DFT results

Within SevenNet-0 (machine-learned potential), rhombohedral AlGa$_2$ScO$_6$ [R3] is found to have a bulk elastic modulus of 198 GPa.
Within PBE, cubic CdS [F$\bar{4}$3m] (on the lattice of CdSe) is found to have a bulk elastic modulus of 27 GPa. Experiment gives unstrained CdS (P63mc) a bulk modulus of 60.7 GPa.